DFT results

formula  symmetry  system  observed  theory  result
ThFe4Sb12  Im-3, cubic  -  -  r²SCAN  net moment 0.00 μB/atom
niobium pentoxide (Nb2O5)  C2/m, monoclinic  -  Nb2O5 (C2/c): volume = 11.91 Å³/atom (diffraction)  HSE06  volume 17.8 Å³/atom
palladium dioxide (PdO2)  Pnnm, orthorhombic  gap: G0W0, wavelength: 248, thickness: 500  -  G0W0@r²SCAN  calculated band gap by G0W0 to which the spectrum is moved 0.88 eV
NaCu3S3  P6_3/mmc, hexagonal  without spin polarization  -  r²SCAN+rVV10  energy of formation -0.51 eV/atom
Ca2Th4P5  I4/mmm, tetragonal  -  -  r²SCAN  net moment 0.00 μB/atom
ordered GeTe0.75S0.25  R3m, rhombohedral  -  -  r²SCAN+rVV10  bulk modulus 39 GPa
CaPb3S4  Pm-3m, cubic  -  -  r²SCAN  density 6.34 g/cm³; energy above competing phases 14 meV/atom; cohesive energy 3.89 eV/atom
niobium dioxide (NbO2)  P2_1/c, monoclinic  (30-2) surface  -  r²SCAN+rVV10  work function 3.99 eV
Ba2BiZnO6  Fm-3m, cubic  -  -  r²SCAN  largest atomic moment 0.15 μB; magnetisation 0.08 T; size of the spin polarisation at Fermi level 78 %; lead of parallel spins over the best other order 15 meV per magnetic atom
SrBeF4  I41/a  temperature: 300  -  Boltzmann equation in PET-MAD, on a structure that the potential relaxed and DFT didn't  mean lattice thermal conductivity at 300 K by the Boltzmann equation in a learned potential 2.81 W/(m K); lattice thermal conductivity in its best direction at 300 K by the Boltzmann equation in a learned potential 3.15 W/(m K); lattice thermal conductivity in its worst direction at 300 K by the Boltzmann equation in a learned potential 2.13 W/(m K); ratio of the best direction's lattice thermal conductivity to the worst's at 300 K by the Boltzmann equation in a learned potential 1.48; mean lattice thermal conductivity with one isotope of each element at 300 K by the Boltzmann equation in a learned potential 2.81 W/(m K); mean width of the phonons, as a share of their frequency, at 300 K by the Boltzmann equation in a learned potential 3.50 %
Ti2TaB4 (110) surface  Imm2, orthorhombic  -  -  r²SCAN  surface energy 3.35 J/m2
Tl4TiSnO6  P2_1/c, monoclinic  -  -  r²SCAN+U  bulk modulus 28 GPa
ReMnB2  Amm2, orthorhombic  -  -  r²SCAN  volume 9.3 Å³/atom
Ba3Ag2  R-3, rhombohedral  -  -  r²SCAN, for the best-conducting or the mean polarisation  energy of the lowest plasmon for the best-conducting or the mean polarisation 4.57 eV
NiPdRh2O6  R3, rhombohedral  -  -  r²SCAN+U  largest atomic moment 1.64 μB; magnetisation 0.00 T; lead of parallel spins over the best other order -2 meV per magnetic atom
DyGaSn (001) surface  Cmcm, orthorhombic  -  -  r²SCAN  work function 3.95 eV
WO2(SeO3)  P2_1/m, monoclinic  -  -  r²SCAN+D4  net moment 0.00 μB/atom
InSb4Te7  P-3m1  -  -  r²SCAN+rVV10, for the best-conducting or the mean polarisation  photon energy at which transitions between bands give an ε2 of 1 for the best-conducting or the mean polarisation 0.33 eV
BeVO2  P3m1, trigonal  -  -  r²SCAN+U  volume 8.7 Å³/atom
AgAlSi2As4  I-4  temperature: 300, grain: 50  -  r²SCAN  lattice thermal conductivity in its best direction at 300 K by the Boltzmann equation in r2SCAN 12.12 W/(m K); mean lattice thermal conductivity with one isotope of each element at 300 K by the Boltzmann equation in r2SCAN 11.37 W/(m K); share of the heat-carrying phonons' scattering that is by four-phonon collisions at 300 K by the Boltzmann equation in r2SCAN 14.1 %; free path beyond which half of the heat is carried at 300 K by the Boltzmann equation in r2SCAN 201.2 nm; lattice thermal conductivity along a at 300 K by the Boltzmann equation in r2SCAN 12.12 W/(m K); lattice thermal conductivity along b at 300 K by the Boltzmann equation in r2SCAN 12.12 W/(m K)
CuNb3O8  P2_1/c, monoclinic  -  -  r²SCAN  lattice thermal conductivity in its best direction at 300 K by the Boltzmann equation in r2SCAN 2.55 W/(m K); ratio of the lattice thermal conductivity to the linear expansion at 300 K in r2SCAN 0.21 MW/m
gallium antimonate (GaSbO4)  I4_1md, tetragonal  -  -  HSE06  calculated least direct gap 2.84 eV
ZrIrBi  F-43m, cubic  -  -  Meep, on r²SCAN+rVV10 with the gap of HSE06  wire-grid extinction ratio at 365 nm 51.8 dB; wire-grid transmittance at 365 nm 53 %
AlGe2Si2As  Imm2  -  -  r²SCAN  volume 21.9 Å³/atom